ordered TaW0.5Mo0.5C2 in Amm2 by DFT (PBEsol) => compression modulus 344 GPa
fcc copper, pressure: 16 GPa by DFT (PBEsol) => lattice parameter a 3.474 Å, crystal density 10.07 g/cm3, avg. NN distance rNN 2.456 Å, shortest Cu–X distance (X in the first shell) 2.456 Å, longest Cu bond length in the first coordination shell 2.456 Å, dilatation ΔV/V -7.623 %; vs expt.: Cu (fcc, Fm-3m) at ambient pressure: a = 3.61 Å (298 K), density 8.9 g/cm³ (298 K)
δ1-molybdenum mononitride by DFT (PBEsol) => volume 9.9 A^3/atom; vs expt.: MoN (P63mc): volume 10.01 Å³/atom (diffraction)
NbTi5C2N2 in C2, +2% biaxial strain in (001), no Poisson relaxation by PET-OMat-S (machine-learned potential) => elastic strain energy 14.05 meV per atom, avg. in-plane stress (+ = tension) 9.138 GPa
ordered PbS0.5Se0.5 in P4/nmm, +1.5% isotropic strain within the (001) plane by DFT (r2SCAN) => lattice parameter a 4.363 Å, c 12.14 Å, crystal density 7.553 g/cm3, avg. NN distance rNN 2.993 Å, shortest S–X distance (X in the first shell) 2.950 Å, longest S bond length in the first coordination shell 3.085 Å
GaAl2AsSb2 in P3m1, -2.25% biaxial strain in the (0001) plane by GW (G₀W₀@PBE) => theoretical band-gap energy 0.80 eV
LaYAl2O6 in R32, -3% axial strain along [0001] at fixed cross-section by HSE06@PBE => theoretical direct band gap 6.685 eV
ordered Zr0.75Ti0.25O2 in I-42m, -1.5% isotropic strain within the (001) plane by DFT (PBE) => lattice parameter a 4.994 Å, c 10.67 Å, crystal density 5.611 g/cm3, avg. NN distance rNN 1.973 Å, shortest Ti–X distance (X in the first shell) 1.851 Å, longest Ti bond length in the first coordination shell 1.851 Å
Pd3Cd3Bi2 in Pm by DFT (PBE) => ΔEf -0.17 eV/atom
ordered Ga0.5Al0.5N in P3m1 by DFT (PBE) => lattice parameter a 3.174 Å, c 15.41 Å, crystal density 4.623 g/cm3, avg. NN distance rNN 1.926 Å
Al5NP3As in Imm2 by GFN1-xTB (tight binding) => volume 19.5 A^3/atom
sodium nitrite in Imm2, +1.6% axial strain along [010] at fixed cross-section by DFT (PBE) => elastic strain energy 0.691 meV per atom, stress along the uniaxial loading direction (positive for tension) 0.932 GPa
WGe in P-6m2 by PBEsol+SOC => DOS within ~0.2 eV of EF 0.298 states/eV per atom, ⟨vF⟩ 4.466 10⁵ m/s
rock-salt scandium nitride by MACE-MPA-0 (machine-learned potential) => vL (polycrystal) 9.839 km s⁻¹, aggregate shear-wave velocity VS 6.217 km s⁻¹, elastic-constant Debye temperature TD 901.9 K; vs expt.: Debye temperature 721 K
YIn2Cu3O6 in C2/m by PBE+U => volume 15.0 A^3/atom
SnVS2Se2 in P-6m2 by DFT (PBEsol) (remark: doubtful: it includes the strain energy of another functional's geometry) => ΔEf -0.37 eV/atom
ordered Ge0.375Si0.625 in P3m1 by DFT (PBE) (remark: doubtful: the gap is so narrow that the bands may be inverted) => directionally averaged hole effective mass (harmonic mean) 0.143 m0
ordered W0.5Mo0.5Se2 in P-6m2, +1.2% isotropic strain within the (0001) plane by PBE+D3(BJ) => conduction-band effective mass 0.53 m0
ordered In0.25Ga0.5Al0.25Sb in R3m, +3% biaxial strain in (0001), no Poisson relaxation by PET-MAD-S 1.6 (machine-learned potential) => elastic strain energy 18.67 meV per atom, avg. in-plane stress (+ = tension) 3.076 GPa
ordered LiTa0.5Nb0.5O3 in P4/m, pressure: 10 GPa by MACE-MPA-0 (machine-learned potential) => volume 11.0 A^3/atom
SrAl2SnO6 in I-42m by MACE-MPA-0 (machine-learned potential) => ΔEf -2.55 eV/atom
ordered In0.5Sc0.5N in P3m1, pressure: 6 GPa by GLLB-SC => theoretical band-gap energy 2.70 eV
Cu3NiSb3As5 in Pm by PET-OMat-S (machine-learned potential) (remark: without LO-TO splitting) => highest Γ-point phonon frequency 245 cm-1
ordered Ga0.5Al1.5O3 in R-3, -1% isotropic strain within the (0001) plane by MACE-MPA-0+D3(BJ) (machine-learned potential) => volume 9.2 A^3/atom
InAl2P2As in P3m1, +3.38% [1-100]/[11-20] shear strain by DFT (LDA) => directionally averaged hole effective mass (harmonic mean) 0.215 m0, elastic strain energy 3.510 meV per atom, shear stress σs 1.489 GPa
Ca2SnTiO6 in P4/mmm by DFT (PBE) (remark: without LO-TO splitting) => highest Γ-point phonon frequency 789 cm-1
Ga2AlP3 in I-4m2, lattice parameters set to Ga2AlAs3 values by DFT (LDA) => conduction-band effective mass 0.09 m0
ScInO3 in R-3, -0.5% isotropic strain within the (0001) plane by DFT (PBEsol) => elastic strain energy 0.784 meV per atom, avg. in-plane stress (+ = tension) -1.687 GPa
AlCoPtNi in Pmm2 by EAM (force field) (remark: without LO-TO splitting) => highest Γ-point phonon frequency 296 cm-1
cadmium metastannate in R32 by DFT (PBEsol) => volume 13.0 A^3/atom
ordered In0.25Ga0.25Al0.5N in Pm by DFT (PBEsol) => directionally averaged hole effective mass (harmonic mean) 0.550 m0
Rb4PtPdF12 in R-3m by PET-MAD-S 1.6 (machine-learned potential) => Hill shear modulus 9.08 GPa, isotropic Young's modulus in the Voigt–Reuss–Hill (VRH) scheme 23.85 GPa, second-order elastic constant C11 33.35 GPa, second-order elastic constant C12 15.01 GPa, second-order elastic constant C13 15.09 GPa, second-order elastic constant C33 34.14 GPa